Within DFT (r2SCAN), TaVC (P3m1) (remark: without LO-TO splitting) is found to have a highest-frequency Γ mode without LO–TO splitting of 652 1/cm. Ga (Cmce) (+5.4% shear, axes [010] and [001]) was studied in DFT (PBEsol), where its electron-phonon coupling strength λ equals 0.423 and its conduction-electron mean free path at room temperature equals 12.82 nm. When unstrained Ga (Cmce) is measured, the electron–phonon coupling constant is 0.4 (by McMillan's formula, from Tc and Debye temperature, mu* = 0.1). Within SevenNet-l3i5 (machine-learned potential), MoWC (I-4m2) is found to have a wavenumber of the lowest-lying optical phonon at the Brillouin zone centre (negative if imaginary) of 92.51 1/cm. HfWSi (I4mm) was studied in DFT (PBEsol), where its wavenumber of the lowest-lying optical phonon at the Brillouin zone centre (negative if imaginary) equals 135.3 1/cm. Within PW91, Cd3V (I4/mmm) is found to have a total magnetic moment per atom of 0.87 μ_B/atom. Within DFT (LDA), rhombohedral LaOF (R-3m) is found to have a calculated band gap of 4.17 eV. Within PBE+D3, 2H-ZnS (at 2.5 GPa) is found to have a calculated band gap of 2.40 eV. In experiments on ZnS (2H, P63mc) at ambient pressure, the band gap is 3.91 eV (2 K, gap at Gamma). NiPdSi4 (R-3m) was studied in DFT (PBEsol), where its mean atomic volume equals 14.5 Å³ per atom. T2-Al2MgC2 was studied in hybrid DFT (HSE06), where its calculated band gap equals 2.50 eV. zincblende CdS was studied in DFT (PBEsol), where its mean atomic volume equals 24.8 Å³ per atom. Experiment gives it a volume of 24.81 Å³/atom (diffraction). Within DFT (r2SCAN), zinc-blende AlAs (F-43m) (-1% uniaxial strain along [001]) (remark: doubtful: the result may have an error that comes from the set-up or the analysis) is found to have an electron effective mass of 0.33 m0. In experiments on unstrained AlAs (F-43m), the electron mass is 0.71 m_e (density-of-states, X minimum). Within DFT (PBEsol), Co2IrAl3 (P-3m1) (remark: doubtful) is found to have a near-Fermi-level density of states (DOS, window half-width ≈ 0.4 eV) of 0.384 states/eV per atom. Within revPBE, w-BN is found to have an electron effective mass of 0.42 m0. KO3Br (R3m) ((0001)-plane biaxial strain: +2.4%) was studied in DFT (LDA), where its electron effective mass equals 0.57 m0. GaP ((001)-plane biaxial strain: -2.4%) was studied in PET-OMAD-S (machine-learned potential), where its mean atomic volume equals 19.6 Å³ per atom. Experiment gives unstrained GaP (F-43m) a volume of 20.24 Å³/atom (diffraction). Within DFT (PBEsol), PdLi2Sb (F-43m) is found to have an elastic tensor component C44 of 59.94 GPa and a polycrystalline Poisson's ratio ν (Hill average) of 0.317.